DFT results

Calculations on Al3S2 (R-3m) with HSE03 yield a calculated band gap of 0.00 eV.
Calculations on BaF2 (P4/nmm) with PBEsol yield a calculated band gap of 6.38 eV. Experimentally, BaF2 (Fm-3m) has a band gap of 10.6 eV.
Calculations on CaCdOS (P63mc) (on the lattice of CaZnOS) with HSE06 yield a calculated band gap of 3.29 eV.
With LC-ωPBE, we obtain for rhombohedral tetraaluminium tricarbide (+2.4% [11̄00]/[112̄0] shear strain) a calculated band gap of 7.08 eV. As measured, unstrained Al4C3 (R-3m) has a band gap of 2.3 eV (single crystal, optical absorption).
With LDA, we obtain for In3B3N4P2 (Amm2) (on the lattice of In3B3N4As2) a calculated band gap of 0.00 eV.
With PBEsol, we obtain for rhombohedral HfV₃C₃Si (R3m, no. 160) (at the lattice parameters of HfTa₃C₃Si) a calculated band gap of 0.00 eV.
Calculations on a sheet of InSiTe3 (-3% biaxial strain in its plane) with HSE06 yield a calculated band gap of 1.43 eV.
Calculations on Ca2CrNbO6 (C2/m) with PBEsol+DMFT yield a calculated band gap of 2.51 eV.
With CAM-B3LYP, we obtain for IF5 (Cmc21) (at 1 GPa) a calculated band gap of 9.50 eV.
Calculations on monoclinic NaBe₂Zn₂P₃ (C2/m, no. 12) (R3̄m ordered phase, 67% dissimilar pairs) with PBE0-1/3 yield a calculated band gap of 2.04 eV.
Calculations on monoclinic Au₈Zn₂Mg (C2/m, no. 12) (at the lattice parameters of Au₈Zn₂Ga) with HISS yield a calculated band gap of 0.00 eV.
With LAK, we obtain for tetragonal CeIrAl₄Ga₂ (P4/mmm, no. 123) (at 6 gigapascals) a calculated band gap of 0.00 eV.
Calculations on tetragonal CrAl₃ (I4/mmm, no. 139) with optB88-vdW (remark: not the ground state) yield a calculated band gap of 0.00 eV.
Calculations on orthorhombic Cr₂OTeBr₂ (Pmmn, no. 59) (at 1 gigapascals) with HSE12 yield a calculated band gap of 0.00 eV.
With mBEEF, we obtain for cubic Ti₃InN (Pm3̄m, no. 221) a calculated band gap of 0.00 eV.
With HSE06, we obtain for hexagonal indium monoantimonide (InSb) (P6̄m2, no. 187) a calculated band gap of 0.00 eV. As measured, InSb (sphalerite, F-43m) has a band gap of 0.17 eV (300 K, direct).